DFT results

## Ta$_{2}$NbTeI$_{7}$ in Cm, No. 8
HSE06+D3 results
mean atomic volume: 29.8 A^3/atom

## Zr$_{2}$Pd in Fd-3m, No. 227
r²SCAN+rVV10 results
mean atomic volume: 20.3 A^3/atom
experimental value: Zr2Pd (I4/mmm): volume 19.87 Å³/atom (diffraction)

## Bi$_{4}$Te$_{3}$S$_{3}$ in R-3m, No. 166
r²SCAN+rVV10 results
mean atomic volume: 30.3 A^3/atom

## Y5Ni6 in Cmmm
r²SCAN results
mean atomic volume: 19.3 A^3/atom